DFT results

When a (010)-oriented TaVO5 surface (P2_1/m, No. 11) (film thickness 5.6 Å) is calculated with HSE06, the theoretical smallest direct gap is 3.665 eV.
When ZrTiO4 (C2/m) is calculated with PBEsol, the theoretical smallest direct gap is 2.820 eV. As measured, ZrTiO4 (alloy, Pbcn) has a band gap of 3.65 eV (diffuse reflectance at room temperature).